{"formula": "In2GaAl3As6", "sg": "C222", "case": "using the In2GaAl3Sb6 cell parameters", "xc": "SOGGA11-X", "calculated band gap Eg [eV]": 1.12}
{"formula": "Hf2Ti2CN3", "sg": "P-3m1", "xc": "r²SCAN", "bulk resistivity at room temperature [uOhm cm]": 29.1}
{"formula": "YAuOS", "sg": "Cmme", "xc": "GW (G₀W₀@HSE06)", "calculated smallest direct gap [eV]": 1.017}
{"formula": "CaB2GeO6", "sg": "R-3", "xc": "MACE-MPA-0 (machine-learned potential)", "remark": "without LO-TO splitting", "highest-frequency Γ mode without LO–TO splitting [cm-1]": 1181}
{"formula": "cubic BaSi2", "case": "(111) plane strained biaxially by +1%", "xc": "PBEsol", "remark": "without LO-TO splitting", "highest-frequency Γ mode without LO–TO splitting [cm-1]": 364, "lab value": "BaSi2 (orthorhombic, Pnma): highest zone-centre phonon = 486 cm⁻¹ (film, Raman microscopy)"}
{"formula": "Cu2Ga2O5", "sg": "R3m", "xc": "PBEsol", "net magnetization [μB per atom]": 0.17}
{"formula": "FeIr2Al3", "sg": "P4/mmm", "xc": "BEEF-vdW", "density of states N(E) averaged over approximately EF ± 0.2 eV [states/eV per atom]": 0.495, "maximum local spin moment [μ_B]": 0.009}
{"formula": "Fe5W3", "sg": "R32", "xc": "PET-OMat-S (machine-learned potential)", "minimum optical phonon frequency ω_min at the Γ point (imaginary modes negative) [cm-1]": 91.32}
{"formula": "GeTa2C2Sn", "sg": "I-4m2", "xc": "PBEsol", "density of states N(E) averaged over approximately EF ± 0.2 eV [states/eV per atom]": 0.826}
{"formula": "CsAuCdTe2", "sg": "Cmme", "xc": "optB88-vdW", "mean atomic volume [Å³ per atom]": 37.6}
{"formula": "Mg2HfTiO6", "sg": "R3", "xc": "PBEsol", "Hill-averaged shear modulus GH [GPa]": 81.45, "Young's modulus (Voigt–Reuss–Hill average) [GPa]": 208.9, "Γ-point frequency of the computational cell's topmost phonon branch [cm-1]": 677.9, "excess enthalpy over a mechanical mixture of R-3 MgTiO3 and R-3 MgHfO3 [meV per atom]": 4.540, "Voigt-Reuss-Hill Poisson ratio ν_VRH": 0.282, "polycrystalline longitudinal elastic wave velocity vl [km/s]": 6.858}
{"formula": "CdHgZn2Se4", "sg": "P-42m", "xc": "MS-B86bl", "calculated smallest direct gap [eV]": 0.564}
{"formula": "FeRh2In", "sg": "R-3m", "case": "(0001) plane strained biaxially by +2%", "xc": "LDA", "remark": "not the ground state", "density of states N(E) averaged over approximately EF ± 0.4 eV [states/eV per atom]": 1.219, "maximum local spin moment [μ_B]": 3.190}
{"formula": "BaCuBSe3", "sg": "C2/m", "case": "pressurized to 6 GPa", "xc": "DD-r²SCANH", "calculated smallest direct gap [eV]": 1.543}
{"formula": "Hg2Zn2Se3Te", "sg": "Cm", "case": "using the Cd2Zn2Se3Te cell parameters", "xc": "PET-OMAD-S (machine-learned potential)", "minimum optical phonon frequency ω_min at the Γ point (imaginary modes negative) [cm-1]": 18.56}
{"formula": "PbSi5C2", "sg": "Amm2", "xc": "PET-OMAD-S (machine-learned potential)", "minimum optical phonon frequency ω_min at the Γ point (imaginary modes negative) [cm-1]": 72.49}
{"formula": "Hf2ZrNbN4", "sg": "Pmmm", "xc": "TM", "density of states N(E) averaged over approximately EF ± 0.2 eV [states/eV per atom]": 0.340}
{"formula": "In4Al2P3As3", "sg": "P3m1", "case": "pressurized to 4 GPa", "xc": "LDA", "calculated smallest direct gap [eV]": 0.798}
{"formula": "RuIr7", "sg": "Fm-3m", "xc": "LDA (VWN)", "calculated band gap Eg [eV]": 0.00}
{"formula": "ScGaAlN3", "sg": "I4mm", "case": "uniaxial strain ∥ [001]: -1.6%", "xc": "vdW-DF-C09", "mean atomic volume [Å³ per atom]": 9.8}
{"formula": "SrLaCuGa", "sg": "F-43m", "case": "on the lattice of CaLaCuGa", "xc": "MS2", "density of states N(E) averaged over approximately EF ± 0.2 eV [states/eV per atom]": 0.624, "Fermi-surface average of vF [10⁵ m/s]": 4.946}
{"formula": "TaRh2Ga", "sg": "P4/mmm", "xc": "HISS", "density of states N(E) averaged over approximately EF ± 0.2 eV [states/eV per atom]": 0.352, "Fermi-surface average of vF [10⁵ m/s]": 7.866}
{"formula": "A15 Nb3Sn", "sg": "Pm-3n", "case": "+2% uniaxial strain along [111]", "xc": "MACE-MPA-0 (machine-learned potential)", "remark": "without LO-TO splitting", "highest-frequency Γ mode without LO–TO splitting [cm-1]": 143}
{"formula": "KNaTe", "sg": "P-62m", "xc": "r²SCAN", "electron effective mass [m₀]": 0.24}
{"formula": "LaYLuF3Br6", "sg": "Cm", "xc": "PET-MAD-S 1.6+D3(BJ) (machine-learned potential)", "bulk modulus B [GPa]": 25}
{"formula": "antiperovskite Sr3SnO", "sg": "Pm-3m", "xc": "PBEsol", "formation energy from the elements [eV/atom]": -1.59}
{"formula": "CuTaSn", "sg": "P63/mmc", "xc": "HSE06", "calculated band gap Eg [eV]": 0.00}
{"formula": "VWRhPd", "sg": "Pmmm", "xc": "MACE-MPA-0 (machine-learned potential)", "mean atomic volume [Å³ per atom]": 14.5}
{"formula": "zinc-blende AlP", "sg": "F-43m", "case": "uniaxial strain ∥ [110]: +2%", "xc": "PBEsol", "minimum optical phonon frequency ω_min at the Γ point (imaginary modes negative) [cm-1]": 428.0, "orientation-averaged phonon thermal conductivity at 300 K [W/(m·K)]": 84.66, "average κL at 300 K (isotopically pure) [W/(m·K)]": 84.66, "lab value": "unstrained AlP (cubic, F-43m): thermal conductivity = 92 W/(m K)"}
{"formula": "LiCaAs", "sg": "P63/mmc", "xc": "HSE06", "calculated band gap Eg [eV]": 1.74}
{"formula": "LiMg3Sc4Pt4", "sg": "P-1", "xc": "PET-MAD-S 1.6 (machine-learned potential)", "Hill-averaged shear modulus GH [GPa]": 40.08, "Young's modulus (Voigt–Reuss–Hill average) [GPa]": 105.0, "Γ-point frequency of the computational cell's topmost phonon branch [cm-1]": 465.3, "excess enthalpy over a mechanical mixture of Cmcm MgScPt and Cmcm LiScPt [meV per atom]": -5.982, "Voigt-Reuss-Hill Poisson ratio ν_VRH": 0.310, "polycrystalline longitudinal elastic wave velocity vl [km/s]": 4.284}
{"formula": "BaLa2SnO6", "sg": "R3", "case": "uniaxial strain ∥ [0001]: -1.5%", "xc": "PBEsol", "strain-induced change in total energy [meV per atom]": 0.767, "uniaxial stress (+ tensile, − compressive) [GPa]": -0.984}